Formula, Symmetry, System, Functional, Calculated E_g (direct) [eV], experimental value
MgZn₄SeTe₄, "Imm2, No. 44", "+2.4% uniaxial strain along [001], other dimensions held", hybrid DFT (HSE06), 2.115, -
Mg4ZnTe5, R3m, -, hybrid DFT (HSE06), 2.510, -
lithium gallium selenide (LiGaSe₂), "P4̄m2, No. 115", on the lattice of LiGaS2, hybrid DFT (HSE06), 2.947, "unstrained LiGaSe2 (Pna21): band gap = 3.13 eV (295 K, optical transmittance)"
YSH, P-6m2, -, rMGGAC, 2.758, -
spinel magnesium orthogermanate, -, -1% biaxial strain in the (001) plane, DFT (r2SCAN), 4.212, "Mg2GeO4 (spinel, Fd-3m): optical gap = 5.1 eV (film, spectroscopic ellipsometry)"
Ag₂GeSe₂Te, "Cmc2₁, No. 36", -, hybrid DFT (HSE06), 0.924, -
SnSTe, I212121, -3% uniaxial strain along [100], DFT (r2SCAN), 1.147, -
magnesium peroxide (MgO₂), "Pa3̄, No. 205", +3% uniaxial strain along [001], WC, 3.715, "MgO2 (Pa-3): optical gap = 4.41 eV (nanostructure, UV-Vis absorption)"
Li₂H₄O₂BrI, "Pmm2, No. 25", -0.5% uniaxial strain along [001], DD-RSH-CAM, 6.522, -
hexagonal sodium antimonide, -, -, hybrid DFT (HSE06), 1.088, "band gap = 1.1 eV (hexagonal, n-type photocathode)"
Ag₂CdGeS₂Se₂, "Fmm2, No. 42", -, r2SCANh, 1.130, -
NaPt₂Te₃, "R3̄m, No. 166", -, r2SCAN0, 1.490, -
InGa5As6, P3m1, -, r2SCANh, 0.954, -
MgZn₃S₂Se₂, "R3m, No. 160", +1% uniaxial strain along [0001], DFT (r2SCAN), 2.016, -
In₅NP₃As, "R3m, No. 160", -, revM06, 0.691, -
SiGeN₂O, "P1, No. 1", +0.75% biaxial strain in the (001) plane, M11, 10.85, -
InGaAl₂N₄, "R3̄m, No. 166", "+2% biaxial strain in the (0001) plane, other dimensions held", RS-DDH, 3.438, -
Mg2Zn2S3Se, P3m1, -, hybrid DFT (HSE06), 2.956, -
Ga₃NP₂, "Imm2, No. 44", "+1.6% biaxial strain in the (001) plane, other dimensions held", B1WC, 1.122, -
LaScIn₂O₆, "R3̄, No. 148", -, DSH, 5.878, -
Ga₂Al₃N₅, "R3m, No. 160", at 6 GPa, revPBE0, 5.184, "Ga2Al3N5 (alloy, P63mc): band gap = 5.0 eV (film, 10 K, band-edge photoluminescence peak)"
LaSbO4, C2/c, on the lattice of LaBiO4, DD-r2SCANH, 4.854, -
Sc₃GaAl₂N₆, "P3m1, No. 156", -, DFT (r2SCAN), 3.478, -
Rb₂BaThSe₄, "P2/m, No. 10", -, hybrid DFT (HSE06), 2.761, -